First-principles data

Q: What does GGA-PBE give for the (11-20) surface of HfZrN2 (space group P-6m2) (7.9 Å film)?
A: The work function Φ is 3.86 eV.

Task: estimate the r²SCAN result for the (100) surface of Mn2AlSb (space group P21) (14.8 Å film).
Answer: work function Φ 4.25 eV

Task: estimate the r²SCAN result for the Cu₄Al₃ (1 0 0) surface (space group #12) (4.2 Å film).
Answer: work function Φ 4.48 eV

Task: estimate the r²SCAN+rVV10 result for a 2D form of AgSb₂AlSe₅ (space group #156) (1 layer) (remark: doubtful).
Answer: work function Φ 3.99 eV

Q: What does vdW-DF-cx give for a (110) film of YNbPd (about 9 Å thick)?
A: The work function Φ is 3.45 eV.

Q: What does revPBE give for the TiIrO₄ (0 1 0) surface (space group #65) (12.9 Å film)?
A: The work function Φ is 5.83 eV.

Task: estimate the GGA-PBE result for the Pb₂Si (0 1 0) surface (space group #44) (20.8 Å film) (remark: doubtful: the cells may differ in a second way, such as a distortion that only some of them made, so their differences needn't come from the stated change).
Answer: work function Φ 3.80 eV

Q: What does DFT-LDA give for the (001) surface of rock-salt TiN (space group Fm-3m) (14.6 Å film)?
A: The work function Φ is 3.21 eV.
When TiN (Fm-3m) is measured, the work function is 3.74 eV (approximate value).

Task: estimate the GGA-PBE result for the (010) surface of PdSe2 (space group Pa-3) (9.4 Å film).
Answer: work function Φ 4.80 eV
In experiments on PdSe2 (puckered pentagonal layered, Pbca), the work function is 4.88 eV (film, 20 layers, Kelvin probe force microscopy).

Task: estimate the r²SCAN result for a neutral Te-on-Sb antisite (next to 6 Se) in a sheet of Sb3GaSe4Te2 (20-atom cell) (remark: doubtful).
Answer: work function Φ 4.76 eV

Task: estimate the GGA-PBE result for the NaIn (1 1 0) surface (space group #221) (13.4 Å film).
Answer: work function Φ 2.95 eV

Q: What does GGA-PBEsol give for the TiGeSi (0 0 1) surface (space group #15) (4.3 Å film)?
A: The work function Φ is 3.96 eV.

Q: What does r²SCAN give for the CoAuIn₂Al₂ (112̄0) surface (space group #166) (4.2 Å film)?
A: The work function Φ is 4.14 eV.

Q: What does GGA-PBE give for a (112̄0)-oriented film of PtNiAl₃ (about 8 Å thick, with Co for the outermost Al)?
A: The work function Φ is 4.59 eV.

Task: estimate the GGA-PBEsol result for the (110) surface of Heusler ZrCo2Sn (space group Fm-3m) (8.8 Å film).
Answer: work function Φ 4.04 eV

Task: estimate the GGA-PBE result for the point defect Ag_Cu in a sheet of CuSnO₂ (25% Ag) (remark: doubtful).
Answer: work function Φ 5.27 eV

Task: estimate the GGA-PBE result for a (010) film of CoNiSi2 (about 12 Å thick (on the ordered crystal's own axes), with Ru for the outermost Co).
Answer: work function Φ 4.25 eV

Q: What does GGA-PBE give for the (010) surface of W2Co2BP (space group Pmn21) (5.8 Å film)?
A: The work function Φ is 4.84 eV.

Task: estimate the BLYP result for the RuNi₂Si₆ (101̄0) surface (space group #164) (6.7 Å film).
Answer: work function Φ 4.30 eV

Q: What does GGA-PBE give for the HfZrTi₂N₄ (1 0 0) surface (space group #139) (8.8 Å film)?
A: The work function Φ is 2.12 eV.

Task: estimate the GGA-PBEsol result for the full-Heusler MnNi₂Sb (1 1 0) surface (8.4 Å film).
Answer: work function Φ 4.47 eV

Task: estimate the revPBE result for the Mn₃Pt (0001) surface (space group #194) (8.0 Å film) (remark: doubtful).
Answer: work function Φ 4.95 eV

Q: What does GGA-PBE give for the (11-20) surface of Ga2AuBi3 (space group P6/mmm) (10.9 Å film)?
A: The work function Φ is 4.13 eV.

Task: estimate the GGA-PBE result for the (100) surface of WAs2 (space group C2/m) (15.8 Å film).
Answer: work function Φ 4.51 eV